[HSE06] thallium iron chromium fluoride (TlFeCrF6) [Cc, no. 9]: calculated band gap = 3.33 eV
[r2SCAN+U] sodium copper cobalt fluoride (NaCuCoF5) [P-1, no. 2]: V/N = 12.2 A^3/atom
[r2SCAN] Fe-Co compound Fe5Co3 [Cmmm, no. 65]: iron 3d occupation number per atom = 6.7, occupied Fe 3d band center relative to the Fermi level = -2.84 eV, cobalt 3d occupation number per atom = 7.8, occupied Co 3d band center relative to the Fermi level = -2.65 eV
[r2SCAN] beta′-Mo3Eu2O12: average Eu Bader charge = 2.24 e, average Mo Bader charge = 2.75 e, average O Bader charge = -1.06 e
[r2SCAN] Sc2Rh [Fddd]: scandium 3d occupation number per atom = 1.8, occupied Sc 3d band center relative to the Fermi level = -1.75 eV, rhodium 4d occupation number per atom = 8.4, occupied Rh 4d band center relative to the Fermi level = -2.87 eV
[GW (G₀W₀@r2SCAN)] Sc3VO7 [C2221]: calculated band gap = 3.09 eV
[r2SCAN] BaPdZn [P-6m2]: E_f = -0.54 eV/atom
[r2SCAN] yttrium aluminum telluride (Y4AlTe) [Pnma, no. 62]: N(E_F) = 0.70 per eV per atom
[r2SCAN] Mg-Ti-Ir compound Mg2TiIr2 [Cmmm, no. 65]: Ti NQCC (absolute value) = 2.81 MHz, highest Ti NQR frequency = 0.586 MHz
[r2SCAN] TlTaP2O8 [P-3m1, no. 164]: V/N = 16.1 A^3/atom
[r2SCAN+U] Mn2Fe(PO4)3 [C2/c]: conduction-band effective mass 5° off the bc-plane normal = 2.7 mₑ, electron effective mass in a direction tilted 5 degrees from the c axis = 11 mₑ, effective electron mass in the b direction = 14 mₑ
[r2SCAN] Hf6Si2B [P-62m, no. 189]: average imaginary part of the interband relative permittivity (800–2500 nm) = 24
[r2SCAN] Pd4Ge3Si [Pm]: average Pd Bader charge = -0.43 e, average Ge Bader charge = 0.35 e, average Si Bader charge = 0.64 e
[r2SCAN] Mg-Zn-Ga compound Mg3Zn7Ga2 [R-3m, no. 166]: plasma frequency ω_p = 6.11 eV, RMS Fermi velocity = 9.29 ×10⁵ m/s, ρ·λ = 13.1 ×10⁻¹⁶ Ω m², smallest principal plasma frequency = 5.75 eV, largest principal value of ω_p = 6.28 eV, electrical resistivity times electron mean free path (ρ·λ) for transport along the best axis = 12.8 ×10⁻¹⁶ Ω m²
[r2SCAN] Fe-Ni-Rh compound Fe4Ni15Rh [P4/mmm, no. 123]: average QTAIM atomic volume of Fe = 10.1 Å^3, average QTAIM atomic volume of Ni = 11.0 Å^3, average QTAIM atomic volume of Rh = 14.3 Å^3
[r2SCAN+U] Ba2FeTeO6 [I4/mmm]: EFG V_zz (Ba) = -0.128 ×10²¹ V/m², (V_xx − V_yy)/V_zz at the Ba site = 0.00, Ba NQCC (absolute value) = 0.728 MHz, highest Ba NQR frequency = 0.364 MHz, EFG V_zz (Fe) = 15.2 ×10²¹ V/m², (V_xx − V_yy)/V_zz at the Fe site = 0.00
[r2SCAN+rVV10] niobium fluoride (NbF4) [I4/mmm, no. 139]: in-plane electron effective mass m*_ab = 2.3 mₑ, electron effective mass along [001] = 3.2 mₑ
[r2SCAN] potassium scandium molybdenum oxide (K3ScMo3O12) [Pca2_1, no. 29]: V/N = 18.3 A^3/atom [experimental value: volume 18.18 Å³/atom (diffraction)]
[r2SCAN+U] ZnFeSnO4 [P4122]: in-plane electron effective mass m*_ab = 0.28 mₑ, electron effective mass along [001] = 0.29 mₑ
[r2SCAN] Ca-Pd-Ag-In compound Ca2Pd2AgIn5 [P4/mbm, no. 127]: average QTAIM atomic volume of Ca = 14.3 Å^3, average QTAIM atomic volume of Pd = 23.3 Å^3, average QTAIM atomic volume of Ag = 23.4 Å^3, average QTAIM atomic volume of In = 25.1 Å^3
[r2SCAN] calcium ruthenium iridium phosphide (CaRuIrP2) [I-4m2, no. 119]: Im ε_inter at ħω = 3 eV = 12, Im ε_inter at ħω = 5 eV = 9.8
[r2SCAN] ScZrCoNi [F-43m]: nickel 3d occupation number per atom = 8.8, occupied Ni 3d band center relative to the Fermi level = -2.53 eV
[r2SCAN+rVV10] Th6Sb3AsP2 [C2/m, no. 12]: V/N = 28.7 A^3/atom
[r2SCAN] TiVSn4 [I4/mcm]: E_f = -0.11 eV/atom
[r2SCAN] FeAsP [Pmn2_1, no. 31]: hole effective mass along [001] = 1.3 mₑ, hole effective mass along the b axis = 1.3 mₑ, effective hole mass parallel to a = 2.1 mₑ
[r2SCAN+U] CuAm2S2O14Te2 [P-1, no. 2]: V/N = 14.1 A^3/atom
[r2SCAN] TiTa2Ir9 [P4/mmm]: modulus of rigidity = 215 GPa, tensile modulus = 532 GPa, Poisson's ratio = 0.24, D_calc = 20.2 g cm⁻³, K = 340 GPa, A_U = 0.39
[r2SCAN] Nb3Ba5O3F20 [P6_3/m, no. 176]: modulus of rigidity = 23.5 GPa, tensile modulus = 61.5 GPa, Poisson's ratio = 0.31, D_calc = 4.83 g cm⁻³, K = 53.4 GPa, A_U = 0.37
[r2SCAN+rVV10] calcium silver bismuth telluride (CaAgBiTe3) [P2_1/m, no. 11]: energy offset between the first and second valence bands = 0.21 eV
[r2SCAN+rVV10 shifted to the HSE06 gap] barium magnesium plutonium sulfide (Ba2MgPuS5) [Cmc2_1, no. 36]: index of refraction for a-polarized light (589 nm) = 2.68, RI at 589 nm (along b) = 2.47, n (E ∥ c, λ = 589 nm) = 2.41
[r2SCAN+rVV10 shifted to the HSE06 gap] AgVP2Se6 [P1]: n_∞ = 2.89, high-frequency dielectric constant ε_∞ = 8.33, 589 nm refractive index = 3.02, birefringence Δn at long wavelengths = 0.494, Δn(589 nm) = 0.912, direct optical absorption onset E_onset at 1 μm⁻¹ = 1.57 eV
[r2SCAN+rVV10] Ba4AsS2Br [P2/m, no. 10]: V/N = 34.9 A^3/atom